Experiment gives WS2 (single layer, P63/mmc) a hole mass of 0.39 m_e (monolayer, film, 300 K, parabolic fit of ARPES bands).
Q: What does PBE+D3(BJ) give for tungsten disulfide (P63/mmc) ((0001) in-plane biaxial strain of +2.4%)?
A: The hole mass (harmonic mean over directions) is 0.564 m_e, the energy relative to the unstrained cell is 17.74 meV/atom and the mean in-plane stress, positive in tension is 6.665 GPa.

Task: estimate the LDA result for Cs4P2S5 (Cm) (remark: doubtful).
Answer: hole mass (harmonic mean over directions) 2.890 m_e

Q: What does GFN1-xTB (tight binding) give for ZrTi3O8 (Cm) ((100) in-plane biaxial strain of +2.4%) (remark: doubtful)?
A: The hole mass (harmonic mean over directions) is 3.544 m_e.

Task: estimate the r²SCAN result for PbSi7C8 (P3m1).
Answer: hole mass (harmonic mean over directions) 0.639 m_e

In the lab, unstrained ZnS (phase not stated) shows a hole mass of 0.58 m_e (300 K, zincblende and wurtzite not distinguished).
Task: estimate the PBE result for 4H-ZnS (P63mc) (+1% biaxial strain in the (0001) plane).
Answer: hole mass (harmonic mean over directions) 0.411 m_e, energy relative to the unstrained cell 1.601 meV/atom and mean in-plane stress, positive in tension 1.372 GPa

Q: What does optB88-vdW give for TiSiO4 (C2) (+2% biaxial strain in the (010) plane, other dimensions held) (remark: doubtful)?
A: The hole mass (harmonic mean over directions) is 2.012 m_e.

Q: What does PBEsol give for In3Al2P3As2 (Cm) (remark: doubtful)?
A: The hole mass (harmonic mean over directions) is 0.179 m_e.

Task: estimate the PBE+D3(BJ) result for Sn2ZrS6 (P-3m1) (at the lattice parameters of Sn2PtS6) (remark: doubtful).
Answer: hole mass (harmonic mean over directions) 0.511 m_e

Task: estimate the PBE result for Sr2CaTi2O7 (I4mm) (+2.25% biaxial (100) strain at constant perpendicular cell length).
Answer: hole mass (harmonic mean over directions) 1.443 m_e, energy relative to the unstrained cell 12.48 meV/atom and mean in-plane stress, positive in tension 6.784 GPa

Q: What does mBJ give for ScSi2VO8 (I-4m2)?
A: The hole mass (harmonic mean over directions) is 2.581 m_e.

Q: What does optB88-vdW give for Au2GeS3 (Cc)?
A: The hole mass (harmonic mean over directions) is 0.404 m_e.

Q: What does PBE give for NaLaHfTiO6 (F-43m) (remark: doubtful)?
A: The hole mass (harmonic mean over directions) is 1.445 m_e.

Q: What does PBEsol give for Hf3ZrSe8 (P-42m) (remark: doubtful)?
A: The hole mass (harmonic mean over directions) is 0.643 m_e.

Task: estimate the PBEsol result for pyrochlore lanthanum stannate.
Answer: hole mass (harmonic mean over directions) 1.066 m_e

Q: What does GLLB-SC give for GeSi5C6 (P3m1)?
A: The hole mass (harmonic mean over directions) is 0.693 m_e.

Task: estimate the PBEsol result for Rb2Ge2Cl3Br3 (P-4m2).
Answer: hole mass (harmonic mean over directions) 0.035 m_e

Task: estimate the PBE result for BaPbZr2O6 (Pmm2) (+3% biaxial (001) strain at constant perpendicular cell length) (remark: doubtful).
Answer: hole mass (harmonic mean over directions) 1.749 m_e

Task: estimate the RPBE result for Pb2HfSnO6 (P4mm).
Answer: hole mass (harmonic mean over directions) 0.753 m_e

Q: What does MS2 give for HfSnO4 (I41/a) (at 8 GPa)?
A: The hole mass (harmonic mean over directions) is 1.809 m_e.

Q: What does PBEsol give for Ca2ZrTiO6 (P4/mmm) (remark: doubtful)?
A: The hole mass (harmonic mean over directions) is 1.441 m_e.

Q: What does PBE give for ScGaO3 (C2/m) (remark: doubtful)?
A: The hole mass (harmonic mean over directions) is 1.411 m_e.

Q: What does LDA give for Al4Sb3As (P-43m)?
A: The hole mass (harmonic mean over directions) is 0.189 m_e.

Q: What does r²SCAN give for BaSnHfTiO6 (F-43m)?
A: The hole mass (harmonic mean over directions) is 0.853 m_e.

Q: What does PBEsol give for GeSiO4 (Imm2) (remark: doubtful)?
A: The hole mass (harmonic mean over directions) is 2.100 m_e.